MACE-MPA-0 (machine-learned potential) gives Zr3NbPd2 (space group P4/mmm) a cell volume per atom of 19.5 Å³/atom.
DFT-r2SCAN predicts that Al₃W₃Nb₂TaTi₃ (space group Imm2, No. 44) has a cell volume per atom of 16.4 Å³/atom.
PET-OMat-S+D3(BJ) (machine-learned potential) gives Mg₂KCsAs₂ (space group P4mm, No. 99) a cell volume per atom of 28.4 Å³/atom.
DFT-HSE06 gives Cu₂BaS₂ (space group P3̄m1, No. 164) a cell volume per atom of 20.5 Å³/atom. In experiments on Cu2BaS2 (Pnma), the volume is 19.51 Å³/atom (diffraction).
WC gives ZrNi2Si2 (space group I4/mmm) (at 7.5 GPa) a cell volume per atom of 13.0 Å³/atom. When ZrNi2Si2 (I4/mmm) at ambient pressure is measured, the volume is 13.61 Å³/atom (diffraction).
DFT (LDA) predicts that Sr₂NBr (space group R3̄m, No. 166) has a cell volume per atom of 22.8 Å³/atom. In the lab, it shows a volume of 24.37 Å³/atom (diffraction).
r²SCAN+rVV10 predicts that NiC₂N₂SeS (space group Cm, No. 8) (uniaxial strain ε = +1.5% along [010]) has a cell volume per atom of 16.6 Å³/atom.
DFT-r2SCAN gives RhWZr₂ (space group P4/mmm, No. 123) a cell volume per atom of 18.2 Å³/atom.
r²SCAN+SOC predicts that Ga₃Au₆Nb₂Ta (space group Cmmm, No. 65) has a cell volume per atom of 17.0 Å³/atom.
DFT-r2SCAN gives Al₂Ga₃N₄P (space group R3m, No. 160) a cell volume per atom of 12.5 Å³/atom.
HISS+SOC gives BiLaLi₂Te₄ (space group P2/m, No. 10) a cell volume per atom of 30.6 Å³/atom.
DFT (LDA) predicts that Y₂O₂Te (space group I4/mmm, No. 139) (uniaxial strain ε = +0.8% along [100]) has a cell volume per atom of 18.2 Å³/atom.
MACE-MPA-0 (machine-learned potential) gives RuWMo₄ (space group P4/mmm, No. 123) a cell volume per atom of 15.5 Å³/atom.
SevenNet-0 (machine-learned potential) gives Ti6AlIn2N3 (space group C2/m) a cell volume per atom of 14.1 Å³/atom.
DFT-HSE06 predicts that ZnAgZr (space group P6̄m2, No. 187) has a cell volume per atom of 18.0 Å³/atom.
DFT-PBEsol predicts that AlZnCu₆ (space group P6̄m2, No. 187) has a cell volume per atom of 11.9 Å³/atom.
DFT-r2SCAN gives InNb₆Ti (space group Pm3̄, No. 200) a cell volume per atom of 18.3 Å³/atom.
DFT-r2SCAN gives PtSiS (space group Pca2₁, No. 29) (at 10 GPa) a cell volume per atom of 15.5 Å³/atom.
HISS predicts that Cu₂Ca₂SiGe (space group P6̄m2, No. 187) (remark: doubtful: it relaxed to a cell whose proportions differ from the given one's by over 8%) has a cell volume per atom of 20.9 Å³/atom.
SCAN+rVV10 predicts that Mg6SO3Se2 (space group P1) (at 6 GPa) has a cell volume per atom of 14.6 Å³/atom.
DFT-HSE06 gives rutile RuO₂ ((001) biaxial strain, ε = -0.75%) a cell volume per atom of 10.1 Å³/atom. As measured, unstrained RuO2 (P42/mnm) has a volume of 10.45 Å³/atom (diffraction).
vdW-DF3-opt1 predicts that InCu₄La (space group F4̄3m, No. 216) ((001) biaxial strain, ε = +2%) has a cell volume per atom of 16.5 Å³/atom.
PET-OMAD-S (machine-learned potential) gives SiSn (space group P-6m2) (+1% biaxial strain in the (0001) plane) a cell volume per atom of 27.3 Å³/atom.
HSE06+D3 predicts that BiF₃ (space group Cmcm, No. 63) (remark: doubtful: two programs disagree under rVV10) has a cell volume per atom of 13.7 Å³/atom. When BiF3 (Fm-3m) is measured, the volume is 12.09 Å³/atom (295 K, diffraction).